First-principles data

Calculations on O8Si3Sn (No. 5) with HSE06@PBE yield a calculated energy gap of 5.42 eV.
With DFT-HSE06, we obtain for epsilon-InSe a calculated energy gap of 1.03 eV. In the lab, InSe (P-6m2) shows a band gap of 1.31 eV (4 K, near-band-edge photoluminescence peak).
With DFT-PBEsol, we obtain for rock-salt ClLi (+4.5% biaxial strain parallel to (110), zero out-of-plane strain) a calculated energy gap of 5.75 eV. In experiments on unstrained ClLi (NaCl structure, Fm-3m), the band gap is 9.4 eV.
Calculations on an atomically thin sheet of Ge2S5SbY with HSE06@PBE yield a calculated energy gap of 1.22 eV.
With revTPSS, we obtain for Al4N8Sc3Y (No. 166) a calculated energy gap of 0.70 eV.
Calculations on Ge2O6Ti (No. 5) with PBE0 yield a calculated energy gap of 6.80 eV.
Calculations on HO3Ta (No. 167) with HSEsol yield a calculated energy gap of 3.80 eV. As measured, HO3Ta (phase not stated) has an optical gap of 4.7 eV (powder, described as N-doped, UV-vis diffuse reflectance).
With DFT-PBE, we obtain for BaSrHfZrO6 (Pmmm) (on the lattice of BaSrHfTiO6) a calculated energy gap of 3.57 eV.
With DFT (LDA), we obtain for cubic Laves phase Pt2Y a calculated energy gap of 0.00 eV. As measured, it has a band gap of 0 eV (C15, a metal, no gap).
Calculations on SSeW (No. 164) (shear strain of +1.5% between the [1-100] and [11-20] directions) with GFN1-xTB (tight binding) yield a calculated energy gap of 1.45 eV. When SSeW (P3m1) is measured, the optical gap is 1.84 eV (film, 1 layer, photoluminescence band centre).
With DFT-PBEsol, we obtain for AlGaSb2 (No. 156) a calculated energy gap of 0.17 eV.
With GW (G₀W₀@PBE), we obtain for antiperovskite Ca3NSb ([110] axis strained uniaxially by +1%) a calculated energy gap of 0.81 eV.
Calculations on wurtzite GaP (+1.5% biaxial strain parallel to (0001), zero out-of-plane strain) with GW (G₀W₀@PBEsol) yield a calculated energy gap of 1.74 eV. Experimentally, GaP (wurtzite, P63mc) has a band gap of 2.13 eV (nanostructure, 4 K).
With PBE0@PBE, we obtain for MgSe2Zn (No. 160) a calculated energy gap of 3.34 eV.
Calculations on α-BiNbO4 with DFT-PBE yield a calculated energy gap of 3.05 eV. Experimentally, BiNbO4 (Pnna) has an optical gap of 3.08 eV (at an unstated temperature, by diffuse reflectance, on a polycrystal).
Calculations on AuO2Sc (No. 194) (ε_biax = +3% in the (0001) plane) with DFT-HSE06 (remark: doubtful: the step to a band edge, which was taken from another method's bands, may not hold here) yield a calculated energy gap of 3.29 eV.
With DFT-HSE06, we obtain for FeO4Ta (No. 13) a calculated energy gap of 3.30 eV.
With DFT-r2SCAN, we obtain for anatase-type O2Sn (No. 141) a calculated energy gap of 2.16 eV. Experiment gives O2Sn (P42/mnm) a band gap of 3.6 eV (300 K, optical).
With DFT-PBE, we obtain for Mg6SiSnGe (Imm2) (+2.4% biaxial strain in the (010) plane, other dimensions held) a calculated energy gap of 0.00 eV.
With rev-vdW-DF2, we obtain for SeTeW (No. 186) a calculated energy gap of 0.78 eV.
Calculations on HfN2Nb (No. 187) (ε_biax = +1% in the (0001) plane) with DFT-PBE yield a calculated energy gap of 0.00 eV.
With PBE0, we obtain for Cu2GaInO4 (No. 58) (ε_biax = +2% in the (100) plane) a calculated energy gap of 2.34 eV.
With HSE06@PBE, we obtain for BiKLi6O6 (No. 166) ([1-100] axis strained uniaxially by +1.5%) a calculated energy gap of 2.93 eV.
Calculations on B2O6PbSn (No. 148) with DFT-PBEsol yield a calculated energy gap of 3.25 eV.